Computed values

crystal; space group; lab value; functional; theoretical band gap [eV]
CaPd3Cu2; P6/mmm; -; DFT-r2SCAN; 0.00
K3CaNp2O9; P-3m1; -; DFT-HSE06; 2.34
Cs2NaAgF6; Fm-3m; -; DFT-r2SCAN; 1.30
LiSr3In2; P-3m1; -; DFT-r2SCAN; 0.00
Rb2Tl2PdO6; C2/m; -; DFT-HSE06; 2.88
Y4Sc3; R-3; -; DFT-r2SCAN; 0.00
Y3Bi5O12; I-43m; -; DFT-HSE06; 3.89
orthorhombic BIT; Aea2; band gap 3.33 eV (orthorhombic layered perovskite (Aurivillius), powder, UV-vis diffuse reflectance spectroscopy); DFT-HSE06; 3.87
Ca2PF; Pmmn; -; DFT-HSE06; 1.89
FeGeSbO6; P42nm; -; GW (G0W0 from r2SCAN); 3.42
Ti5NbGa3; P6_3/mcm; -; DFT-r2SCAN; 0.00
Sr2AlZrS5; Cmc2_1; -; DFT-HSE06; 0.00